Computed values

formula; space group; case; theory; remark; result; measured
orthorhombic SrCaMgPAs; Cmc21; -; LMBJ; -; "calculated widest gap in the density of states around E_F 1.702 eV; calculated E_LUMO − E_HOMO 1.702 eV"; -
orthorhombic Cu2HgSiSe4; Pmn21; -; HSE06; -; "calculated widest gap in the density of states around E_F 1.052 eV; calculated E_LUMO − E_HOMO 1.052 eV"; -
tetragonal Sr3SiO5; P4/ncc; Se incorporated on the O sublattice (5-fold site), 1 in 20; SCAN+rVV10; -; "calculated widest gap in the density of states around E_F 3.945 eV; calculated E_LUMO − E_HOMO 3.945 eV"; -
monoclinic LaAgSeTe; P21/c; -; r2SCAN; -; "calculated widest gap in the density of states around E_F 0.953 eV; calculated E_LUMO − E_HOMO 0.953 eV"; -
monoclinic Ga3Al4BN8; Cm; neutral Ga on the Al site (site 2 of 3), 32-atom cell; PBEsol; -; "calculated widest gap in the density of states around E_F 2.770 eV; calculated E_LUMO − E_HOMO 2.770 eV"; -
cubic Li9NS3; Pm-3m; -; B1WC; -; "calculated widest gap in the density of states around E_F 3.454 eV; calculated E_LUMO − E_HOMO 3.454 eV"; -
orthorhombic MgGeN2; Pna21; Co incorporated on the Ge sublattice, 12.5% Co; HSE06; -; "calculated widest gap in the density of states around E_F 2.378 eV; calculated E_LUMO − E_HOMO 2.378 eV; cell spin magnetic moment 5 μ_B; largest on-site spin moment 3.068 μ_B"; MgGeN2 (Pna21): band gap 4.28 eV (film, optical transmittance)
Cd2Zn3Se2Te3; Cm; P substituting for Se (next to 2 Cd and 2 Zn), 1 in 6; HSE06; -; "calculated widest gap in the density of states around E_F 1.751 eV; calculated E_LUMO − E_HOMO 0.000 eV"; -
rhombohedral SnSb2Te4; R-3m; Ir incorporated on the Sb sublattice, 1 in 8; revPBE0; -; "calculated widest gap in the density of states around E_F 1.022 eV; calculated E_LUMO − E_HOMO 1.022 eV"; -
AlAsSe3; C2/m; neutral Se vacancy (next to 3 Al), 30-atom cell; HSE06+D3(BJ); -; "calculated widest gap in the density of states around E_F 1.277 eV; calculated E_LUMO − E_HOMO 1.277 eV"; -
Y2ScAlN4; I-4; -; LDA; -; "calculated widest gap in the density of states around E_F 2.067 eV; calculated E_LUMO − E_HOMO 2.067 eV"; -
tetragonal Mg5ZnO6; P-4m2; P incorporated on the O sublattice (site 1 of 3), 1 in 12; TASK; doubtful; calculated widest gap in the density of states around E_F 2.354 eV; -
stillwellite-type PbBPO5; -; neutral interstitial Li atom, 24-atom cell; PBE0; -; "calculated widest gap in the density of states around E_F 3.680 eV; calculated E_LUMO − E_HOMO 1.842 eV; cell spin magnetic moment 1 μ_B; largest on-site spin moment 0.104 μ_B"; -
hexagonal CdTe; -; S incorporated on the Te sublattice, 1 in 18; HSE06; -; "calculated widest gap in the density of states around E_F 1.496 eV; calculated E_LUMO − E_HOMO 1.496 eV"; CdTe (P63mc): band gap 1.47 eV (film, UV-Vis absorption)
beta-B3Si; -; Br incorporated on the B sublattice (site 4 of 4), 1 in 48; B3LYP; -; "calculated widest gap in the density of states around E_F 1.436 eV; calculated E_LUMO − E_HOMO 1.436 eV"; undoped B3Si (Imma): band gap 2.0 eV (diffuse reflectance)
PbSe2; I4/mcm; Mn substituting for Pb, 1 in 8; PBEsol0; -; "calculated widest gap in the density of states around E_F 1.106 eV; calculated E_LUMO − E_HOMO 1.106 eV; cell spin magnetic moment 5 μ_B; largest on-site spin moment 4.547 μ_B"; -